Q: What does DFT-r2SCAN give for a Lu-on-Pt substitution in NiAs-type PtSn (P6₃/mmc) (1 in 16) (remark: doubtful)?
A: The substitution energy is 1.25 eV.

Q: What does SOGGA give for a Si-on-As substitution (8-fold site) in As₂CuYb (P4/nmm) (1 in 16)?
A: The density of electronic states g(E) within roughly 0.4 eV on either side of the Fermi level is 0.236 states/eV per atom.

Q: What does HSE12s give for Cu substituting for Ru (site 2 of 3) in La2Ru3CoGa4 (C222) (1 in 9) (remark: doubtful: the average over energy may be far from the value at the Fermi level itself, and can even change the other way)?
A: The density of electronic states g(E) within roughly 0.4 eV on either side of the Fermi level is 0.350 states/eV per atom.

Q: What does PET-MAD-S 1.6 (machine-learned potential) give for Li3AcBi2 (P-3m1)?
A: The Hill shear modulus is 21.58 GPa, the E_Hill is 52.43 GPa, the elastic stiffness coefficient c11 is 63.54 GPa, the elastic stiffness coefficient c12 is 9.11 GPa, the elastic stiffness coefficient c13 is 15.08 GPa and the elastic stiffness coefficient c33 is 71.16 GPa.

Task: estimate the SCAN+rVV10 result for Hf substituting for Ti (site 2 of 2) in TiTaRu2 (Cmmm) (1 in 6) (remark: doubtful: it includes the strain energy of another functional's geometry).
Answer: substitution energy 0.14 eV

Q: What does DFT-PBEsol give for Ca6SnGeO2 (Pmma)?
A: The enthalpy of formation is -1.65 eV/atom.

Task: estimate the DFT (LDA) result for a Ti-on-Zr substitution (next to 6 Al, 7 Au and 1 Ni) in Al₂Au₃NiZr₂ (P3m1) (12.5% Ti).
Answer: density of electronic states g(E) within roughly 0.4 eV on either side of the Fermi level 0.511 states/eV per atom

Q: What does DFT-HSE06 give for C₅TiZr₄ (I4/mmm)?
A: The density of electronic states g(E) within roughly 0.2 eV on either side of the Fermi level is 0.097 states/eV per atom.

Q: What does DFT-HSE06 give for a Pt-on-Au substitution in Au₂CuSn₃ (Cmcm) (12.5% Pt)?
A: The density of electronic states g(E) within roughly 0.4 eV on either side of the Fermi level is 0.316 states/eV per atom.

Task: estimate the rev-vdW-DF2 result for GeSeSnTe (Pm).
Answer: average volume per atom 27.9 A^3/atom

Task: estimate the DFT-HSE06 result for a neutral native Y interstitial in Al₂GaY₈ (P-1) (33-atom cell).
Answer: density of electronic states g(E) within roughly 0.4 eV on either side of the Fermi level 0.700 states/eV per atom

Task: estimate the PET-OMat-S (machine-learned potential) result for a neutral Y antisite on the Al site (5-fold site) in Al₄AuPdY₂ (Amm2) (32-atom cell, from the pure elements).
Answer: energy of formation 1.44 eV

Task: estimate the DFT-PBEsol result for a neutral Ta antisite on the Mo site in Co₁₂Mo₂TaTi (P-6m2) (48-atom cell).
Answer: density of electronic states g(E) within roughly 0.4 eV on either side of the Fermi level 1.025 states/eV per atom

Q: What does N12 give for CaPZn (C2/m)?
A: The orientationally averaged effective hole mass (harmonic average) is 1.281 m_0, the Hill shear modulus is 33.39 GPa, the E_Hill is 85.54 GPa, the ν_VRH is 0.281 and the longitudinal sound speed in the polycrystalline material is 5.394 km/s.

Task: estimate the SOGGA result for CuHf₄Ir₃ (I4/mmm).
Answer: density of electronic states g(E) within roughly 0.4 eV on either side of the Fermi level 0.609 states/eV per atom

Q: What does DFT-PBEsol give for the (11-20) facet of AlAs₃Ga₃P (P3m1) (9.9 Å film)?
A: The theoretical minimum direct band gap is 1.540 eV.

Q: What does TM give for a neutral H vacancy (site 1 of 3) in KH3O2 (P21/c) (24-atom cell)?
A: The theoretical HOMO-LUMO gap is 1.596 eV.

Q: What does DFT-r2SCAN give for a neutral Ca vacancy in CaVB4 (P6/mmm) (24-atom cell)?
A: The density of electronic states g(E) within roughly 0.4 eV on either side of the Fermi level is 0.260 states/eV per atom.

Task: estimate the r²SCAN+rVV10 result for cubic BaNbO₃.
Answer: density of electronic states g(E) within roughly 0.4 eV on either side of the Fermi level 0.249 states/eV per atom

Q: What does DFT-HSE06 give for the (11-20) surface of SrSnO3 (R-3c) (5.8 Å film)?
A: The IP is 6.51 eV.
Experiment gives SrSnO3 (Pnma) an ionisation energy of 8.024 eV (film, 11 nm, in situ UPS).

Task: estimate the DFT-PBEsol result for In3Al2P5 (I-4m2) (remark: doubtful: it relaxed to a cell whose proportions differ from the given one's by over 8%).
Answer: theoretical VBM–CBM gap 1.21 eV
When In3Al2P5 (alloy, P63mc) is measured, the band gap is 2.23 eV (nanostructure, 300 K, photoluminescence).

Q: What does DFT (LDA) give for ThOI2 (R3m)?
A: The theoretical maximum bandgap in the neighbourhood of the Fermi energy is 1.276 eV and the theoretical HOMO-LUMO gap is 1.276 eV.

Task: estimate the HSE06+D3 result for an atomically thin sheet of SiTe (Cmc2₁) (1 layer).
Answer: E_vac − E_CBM 3.70 eV

Task: estimate the DFT-r2SCAN result for the (0001) facet of CaCu₃Mg₃ (P6₃/m) (4.2 Å film).
Answer: mean nearest-neighbor separation 2.582 Å, slab thickness between the outermost nuclei 3.434 Å and smallest interatomic separation 2.468 Å